{"formula": "TaMo", "sg": "P4/nmm", "xc": "PBEsol", "phonon contribution to the basal-plane electrical resistivity at 300 K [μΩ-cm]": 4.921, "phonon resistivity ρ_ph parallel to c at T = 300 K [μΩ-cm]": 5.671, "dimensionless electron–phonon coupling λ_el-ph": 0.281, "electronic mean free path ℓ at 300 K [nm]": 14.77}
{"formula": "lutetium", "sg": "No. 194", "xc": "r²SCAN", "phonon contribution to the basal-plane electrical resistivity at 300 K [μΩ-cm]": 73.02, "phonon resistivity ρ_ph parallel to c at T = 300 K [μΩ-cm]": 32.06, "dimensionless electron–phonon coupling λ_el-ph": 0.656, "electronic mean free path ℓ at 300 K [nm]": 2.278, "experiment": "resistivity 76.6 μΩ cm (in the basal plane, 295 K, handbook value), resistivity 34.7 μΩ cm (along c, 295 K, handbook value), electron–phonon coupling constant 0.31"}
{"formula": "LaPt₅", "sg": "No. 191", "xc": "PBEsol", "phonon contribution to the basal-plane electrical resistivity at 300 K [μΩ-cm]": 30.00, "phonon resistivity ρ_ph parallel to c at T = 300 K [μΩ-cm]": 13.94, "dimensionless electron–phonon coupling λ_el-ph": 0.433, "electronic mean free path ℓ at 300 K [nm]": 5.179}
{"formula": "TiMo₂Al", "sg": "No. 123", "xc": "PBEsol", "phonon contribution to the basal-plane electrical resistivity at 300 K [μΩ-cm]": 46.44, "phonon resistivity ρ_ph parallel to c at T = 300 K [μΩ-cm]": 10.17, "dimensionless electron–phonon coupling λ_el-ph": 0.438, "electronic mean free path ℓ at 300 K [nm]": 4.976}
{"formula": "WC-type niobium nitride", "xc": "PBEsol", "remark": "doubtful", "phonon contribution to the basal-plane electrical resistivity at 300 K [μΩ-cm]": 27.42, "phonon resistivity ρ_ph parallel to c at T = 300 K [μΩ-cm]": 39.02, "dimensionless electron–phonon coupling λ_el-ph": 0.101, "electronic mean free path ℓ at 300 K [nm]": 21.27, "experiment": "NbN (phase not stated): resistivity 60 μΩ cm (300 K, prepared by powder nitridation), resistivity 78 μΩ cm, electron–phonon coupling constant 0.95 (femtosecond pump-probe reflectivity)"}
{"formula": "ZrTa₂C₃", "sg": "No. 164", "xc": "r²SCAN", "phonon contribution to the basal-plane electrical resistivity at 300 K [μΩ-cm]": 21.14, "phonon resistivity ρ_ph parallel to c at T = 300 K [μΩ-cm]": 19.81, "dimensionless electron–phonon coupling λ_el-ph": 0.680, "electronic mean free path ℓ at 300 K [nm]": 5.237}
{"formula": "AlB2-type titanium diboride", "sg": "No. 191", "xc": "r²SCAN", "phonon contribution to the basal-plane electrical resistivity at 300 K [μΩ-cm]": 6.396, "phonon resistivity ρ_ph parallel to c at T = 300 K [μΩ-cm]": 8.079, "dimensionless electron–phonon coupling λ_el-ph": 0.126, "electronic mean free path ℓ at 300 K [nm]": 37.44, "experiment": "resistivity 9 μΩ cm (C32 hexagonal), resistivity 6.5 μΩ cm (single crystal, along c, 293 K)"}
{"formula": "AlB2-type zirconium diboride", "xc": "PBEsol", "phonon contribution to the basal-plane electrical resistivity at 300 K [μΩ-cm]": 4.494, "phonon resistivity ρ_ph parallel to c at T = 300 K [μΩ-cm]": 5.645, "dimensionless electron–phonon coupling λ_el-ph": 0.115, "electronic mean free path ℓ at 300 K [nm]": 50.83, "experiment": "resistivity 9.2 μΩ cm (AlB2 type, 293 K), resistivity 10 μΩ cm (AlB2-type hexagonal, ceramic, 300 K, four-probe ac resistivity)"}
{"formula": "NiAs-type NiTe", "sg": "P63/mmc", "xc": "PBEsol", "phonon contribution to the basal-plane electrical resistivity at 300 K [μΩ-cm]": 18.05, "phonon resistivity ρ_ph parallel to c at T = 300 K [μΩ-cm]": 13.43, "dimensionless electron–phonon coupling λ_el-ph": 0.484, "electronic mean free path ℓ at 300 K [nm]": 6.068}
{"formula": "dinickel boride", "sg": "No. 140", "xc": "PBEsol", "phonon contribution to the basal-plane electrical resistivity at 300 K [μΩ-cm]": 9.709, "phonon resistivity ρ_ph parallel to c at T = 300 K [μΩ-cm]": 6.176, "dimensionless electron–phonon coupling λ_el-ph": 0.198, "electronic mean free path ℓ at 300 K [nm]": 10.93, "experiment": "resistivity 14 μΩ cm (298 K)"}
{"formula": "ZrTaC2", "sg": "P4/nmm", "xc": "PBEsol", "phonon contribution to the basal-plane electrical resistivity at 300 K [μΩ-cm]": 20.58, "phonon resistivity ρ_ph parallel to c at T = 300 K [μΩ-cm]": 27.70, "dimensionless electron–phonon coupling λ_el-ph": 0.519, "electronic mean free path ℓ at 300 K [nm]": 6.522}
{"formula": "AgAl₃", "sg": "No. 164", "xc": "PBEsol", "phonon contribution to the basal-plane electrical resistivity at 300 K [μΩ-cm]": 5.628, "phonon resistivity ρ_ph parallel to c at T = 300 K [μΩ-cm]": 5.465, "dimensionless electron–phonon coupling λ_el-ph": 0.436, "electronic mean free path ℓ at 300 K [nm]": 14.49}
{"formula": "ZrScN₂", "sg": "No. 123", "case": "superlattice with 1/1 periodicity", "xc": "PBEsol", "phonon contribution to the basal-plane electrical resistivity at 300 K [μΩ-cm]": 9.976, "phonon resistivity ρ_ph parallel to c at T = 300 K [μΩ-cm]": 9.660, "dimensionless electron–phonon coupling λ_el-ph": 0.394, "electronic mean free path ℓ at 300 K [nm]": 11.27}
{"formula": "beryllium", "sg": "No. 194", "case": "[0001] axis strained by +2.4%, remaining dimensions unchanged", "xc": "r²SCAN", "remark": "doubtful", "phonon contribution to the basal-plane electrical resistivity at 300 K [μΩ-cm]": 3.128, "dimensionless electron–phonon coupling λ_el-ph": 0.161, "experiment": "unstrained Be (P63/mmc): resistivity 3.12 μΩ cm (in the basal plane, 298 K), electron–phonon coupling constant 0.23 (by McMillan's formula)"}
{"formula": "gamma-TiAl", "sg": "P4/mmm", "case": "at 6 GPa", "xc": "r²SCAN", "phonon contribution to the basal-plane electrical resistivity at 300 K [μΩ-cm]": 13.19, "phonon resistivity ρ_ph parallel to c at T = 300 K [μΩ-cm]": 23.81, "dimensionless electron–phonon coupling λ_el-ph": 0.380, "electronic mean free path ℓ at 300 K [nm]": 6.561, "experiment": "TiAl (phase not stated) at ambient pressure: resistivity 48.5 μΩ cm (fused sample)"}
{"formula": "CoNiSi2", "sg": "P4/mmm", "xc": "PBEsol", "phonon contribution to the basal-plane electrical resistivity at 300 K [μΩ-cm]": 34.78, "phonon resistivity ρ_ph parallel to c at T = 300 K [μΩ-cm]": 34.00, "dimensionless electron–phonon coupling λ_el-ph": 0.935, "electronic mean free path ℓ at 300 K [nm]": 3.542}